Calculated properties

| Formula | Symmetry | experimental value | Theory | Cell volume per atom [A^3/atom] |
|---|---|---|---|---|
| tetragonal FeVNb2 | P4/mmm, no. 123 | - | MACE-MPA-0 (machine-learned potential) | 15.2 |
| orthorhombic Al3Ta2 | Fdd2, no. 43 | - | DFT-PBEsol | 15.9 |
| α-MoB2 | P6/mmm | volume 8.14 Å³/atom (diffraction) | DFT-PBEsol | 8.6 |
| orthorhombic SnAuCa4N2 | Amm2, no. 38 | - | DFT-PBEsol | 20.4 |
| Ba3SiO | Pnma | - | DFT-PBEsol | 29.6 |
| half-Heusler BiMgLi | - | - | PBEsol+D3 | 25.0 |
| TaNbGe | Pnma | - | r2SCAN+SOC | 17.0 |
| monoclinic NbTi2Te6 | C2/m, no. 12 | - | HSE06+D3(BJ) | 25.0 |
| orthorhombic Pd4Cu2TiY | Pmm2, no. 25 | - | HSE12s | 15.7 |
| Pb2Sn2STe3 | C2/m | - | vdW-DF3-opt1 | 30.7 |
| tetragonal CuFe2Zr3 | P4/mmm, no. 123 | - | N12 | 16.0 |
| orthorhombic Pb2CoLaSi | Fmm2, no. 42 | - | DFT-PBEsol | 22.3 |
| trigonal SnGaBaH | P3m1, no. 156 | - | MACE-MPA-0 (machine-learned potential) | 24.3 |
| trigonal Pt2HfO6 | P-31m, no. 162 | - | r2SCAN+D3(BJ) | 11.3 |
| Cs2GeF2Cl4 | I4/mmm | - | DFT-HSE06 | 29.8 |
| TiAuAl | F-43m | - | DFT-PBEsol | 18.4 |
| monoclinic AlGaIn2P2As2 | C2, no. 5 | - | vdW-DF2 | 26.7 |
| SrPtSb2 | Cmcm | - | PET-OMat-S (machine-learned potential) | 27.7 |
| ZnHfO3 | R3c | - | DFT-r2SCAN | 11.5 |
| Pt8PdAl2 | C2/m | - | r2SCAN+SOC | 14.9 |
| TiCu2Ni3 | Imm2 | - | DFT-PBEsol | 11.7 |
| K3ScH2F4 | C2/m | - | DFT-PBEsol | 17.5 |
| Sr4SnS5 | I4/m | - | vdW-DF2 | 29.3 |
| orthorhombic Sn4Cu4PdNi7 | Pmmm, no. 47 | - | DFT-r2SCAN | 13.3 |